Calculated properties

crystal & symmetry & system & method & remark & theoretical bandgap energy [eV] & experiment \\
\hline
orthorhombic ordered ScPt₂Zn₀.₅Cd₀.₅ & Cmmm & - & optB86b-vdW & - & 0.0 & - \\
rhombohedral AlNaS₂ & R-3m & - & MS-B86bl & - & 3.1 & - \\
rhombohedral ZnGeSe₂ & R3m & - & rev-vdW-DF2 & - & 1.0 & - \\
monoclinic SnAuAs & C2 & - & rev-vdW-DF2 & doubtful: the gap is so narrow that the bands may be crossed or inverted & 0.0 & - \\
orthorhombic In₂NSb & Pmc2₁ & - & HSE & - & 0.0 & - \\
B2 AlRu & Pm-3m & -3.6% [001] uniaxial strain, lateral dimensions fixed & HSE & - & 0.0 & unstrained AlRu (Pm-3m): band gap 0 eV (metallic, no gap) \\
NaLi2Bi & Immm & - & HSE & - & 0.8 & - \\
kesterite-type SnZnCu₂Se₄ & - & (100) plane strained biaxially by +1% & B3LYP & - & 1.0 & unstrained SnZnCu2Se4 (I-4): band gap 1.0 eV \\
orthorhombic Al₂In₂NP₃ & Pmm2 & +1.5% axial strain in the [010] direction & r²SCAN & - & 0.5 & - \\
monoclinic Pd₂P₄S₁₁O & P2 & - & GGA-PBEsol & - & 1.2 & - \\
tetragonal Al₂CS & P-4m2 & - & GGA-PBEsol & - & 0.3 & - \\
trigonal ordered Na₀.₅Li₀.₅BeBi & P-3m1 & - & AM05 & - & 0.2 & - \\
TiAl3-type Pd₃V & - & (001) plane strained biaxially by -1% & HSE & - & 0.0 & - \\
AtBr3 & Cmc21 & on the lattice of AtCl3 & DD-r2SCANH & - & 1.4 & - \\
4H-Ge & P63/mmc & -1.6% uniaxial strain along [11-20] & QSGW & doubtful & 0.6 & - \\
monoclinic ordered In₀.₂₅Ga₀.₇₅SbSe & Cm & - & DSH & - & 1.7 & - \\
Al3In2As5 & Imm2 & - & PBE0 & - & 2.3 & - \\
tetragonal Ga₂LiGe & P4/mmm & - & MS-B86bl & - & 0.0 & - \\
tetragonal Ga₂MgSiN₄ & I-42m & at p = 3 GPa & r2SCAN+D3(BJ) & - & 3.5 & - \\
tetragonal GaB₂N₂P & I-4m2 & (110) plane strained biaxially by -1% & HSE & - & 1.8 & - \\
monoclinic SnSc₂S₄ & C2/m & - & HISS & - & 1.1 & - \\
trigonal AlIn₂Sb₃ & P3m1 & using the In₂GaSb₃ cell parameters & r²SCAN & - & 0.5 & - \\
trigonal Ru₂SrO₆ & P-31m & (0001) in-plane biaxial strain of -4.5%, no out-of-plane cell relaxation & HSE & - & 0.2 & unstrained Ru2SrO6 (P-31m): band gap 0.4 eV (single crystal, 10 K, Ru L3 RIXS) \\
cubic Li₆PO₅I & F-43m & using the Li₆PO₅Br cell parameters & DFT-LDA & - & 5.5 & - \\
tetragonal PtCs₂H₄ & I4/mmm & - & MS2 & - & 2.6 & - \\
orthorhombic In₃PdNi₂Ca₆ & Cmmm & - & GGA-PBEsol & - & 0.0 & - \\
orthorhombic ordered GaP₀.₂₅As₀.₅Sb₀.₂₅ & Pmm2 & using the Al₄PAs₂Sb cell parameters & PBE0 & - & 1.6 & - \\
orthorhombic ordered In₀.₅Ga₀.₅BAs₂ & Amm2 & - & HSE & - & 0.7 & - \\
tetragonal SnRh₂Y & I4/mmm & [110]–[001] shear strain: +4.5% & MGGAC & - & 0.0 & - \\
rhombohedral CdSe & R3m & -3% axial strain in the [1-100] direction & r2SCAN+rVV10 & - & 0.9 & unstrained CdSe (P63mc): band gap 1.7 eV (300 K) \\
monoclinic Zr₃S₃SeTe₂ & Cm & (001) plane strained biaxially by -1.5% & r2SCAN+D3(BJ) & - & 0.5 & - \\
hexagonal SnAgBa & P-6m2 & - & HSE & - & 0.0 & - \\